DFT results

| Compound | Space group | Case | measured | Functional | Remark | Result |
|---|---|---|---|---|---|---|
| AuNbO7Se2 | Cmcm, orthorhombic | - | - | PBE+D3(BJ) | - | lowest optical-branch frequency at the BZ center (negative for an imaginary mode) -152.6 cm-1 |
| LiNbSe3 | C2/m, monoclinic | - | - | DFT (PBEsol) | - | average DOS within approximately ±0.4 eV of the Fermi level 0.285 states/eV per atom |
| molybdenum disulfide | - | freestanding sheet | - | HSE06 hybrid DFT | - | theoretical minimum direct energy gap 2.310 eV |
| lithium auride | R-3m, rhombohedral | - | - | DFT (PBEsol) | - | average DOS within approximately ±0.2 eV of the Fermi level 0.298 states/eV per atom; average Fermi velocity 9.887 10⁵ m/s; ΔE relative to the CsCl-type structure 121.1 meV atom⁻¹ |
| BN2Sb | Pmmn, orthorhombic | - | - | rev-vdW-DF2 | - | theoretical bandgap energy 0.00 eV |
| LiAg7O4 | C2/m | +1.5% biaxial strain in the (100) plane | - | PBE0@PBE | - | theoretical minimum direct energy gap 2.017 eV |
| AgLiO6Ta2 | R3, rhombohedral | - | - | MACE-MPA-0 (machine-learned potential) | - | elastic stiffness coefficient c44 57.68 GPa; Poisson's ratio (Hill) 0.258; polycrystalline P-wave velocity 4.990 km s⁻¹; shear sound speed (polycrystalline) 2.849 km s⁻¹; θD^el 412.6 K |
| ErMnSi2 | Immm, orthorhombic | - | - | DFT (PBE) | - | lattice parameter a 5.249 Å; b-axis length 8.062 Å; unit-cell edge length c 18.08 Å |
| HfO8Zr3 | Pmm2, orthorhombic | under uniaxial strain of -2.4% in the [010] direction | - | DFT (PBEsol) | - | effective mass of electrons 0.80 m0 |
| AsPTa2 | Imm2, orthorhombic | biaxial ε∥ = -1%, (001) plane | - | DFT (PBE) | - | volume per atom 16.6 Å^3/atom |
| AlGaO3 | R3c, rhombohedral | biaxial ε∥ = +3.6%, (0001) plane | - | SevenNet-l3i5 (machine-learned potential) | - | volume per atom 9.9 Å^3/atom |
| CGeSi2 | P3m1, trigonal | - | - | BLYP | - | average DOS within approximately ±0.4 eV of the Fermi level 0.191 states/eV per atom |
| HfS4Zr | P-4m2, tetragonal | - | - | PET-OMAD-S (machine-learned potential) | - | volume per atom 19.9 Å^3/atom |
| SnSi3 | R3m | +1% uniaxial strain along [11-20] | - | AM05 | without LO-TO splitting | highest Γ-point phonon frequency 469 cm-1 |
| CoBrCl | - | sheet | - | r2SCAN meta-GGA | - | maximum local spin moment 2.600 μ_B |
| HfZrO4 | P21/c | +2.25% shear strain between [001] and [010] | - | HSE06@PBE | - | theoretical minimum direct energy gap 5.739 eV |
| B2 NbRu | Pm-3m | - | - | LDA (VWN) | - | average DOS within approximately ±0.2 eV of the Fermi level 1.544 states/eV per atom; average Fermi velocity 3.443 10⁵ m/s |
| MoO6Re | P4/mbm, tetragonal | - | - | r2SCAN meta-GGA | - | average DOS within approximately ±0.4 eV of the Fermi level 0.157 states/eV per atom |
| O5SbTa | P2/m, monoclinic | - | - | MACE-MPA-0 (machine-learned potential) | without LO-TO splitting | highest Γ-point phonon frequency 857 cm-1 |
| hafnium oxide | P42/nmc, tetragonal | biaxial ε∥ = -1.2%, (001) plane | unstrained HfO2 (amorphous): band gap = 5.7 eV (electron energy loss spectroscopy) | DFT-LDA | - | theoretical bandgap energy 4.43 eV |
| Co6TaTi | P-6m2, hexagonal | lattice fixed to that of TaVCo6 | - | DFT-LDA | - | average DOS within approximately ±0.2 eV of the Fermi level 1.192 states/eV per atom |
| MgS2Se2Zn3 | P3m1, trigonal | under 8 GPa | - | HSE06@PBE | - | theoretical minimum direct energy gap 3.309 eV |
| BaSnS2 | P21/c | -1% uniaxial strain along [010] | unstrained BaSnS2 (monoclinic, P21/c): band gap = 2.4 eV | HSE06@PBE | - | theoretical bandgap energy 2.35 eV |
| orthorhombic tridymite (SiO2) | C2221 | - | volume = 15.08 Å³/atom (diffraction) | non-SCC DFTB (tight binding) | - | volume per atom 13.9 Å^3/atom |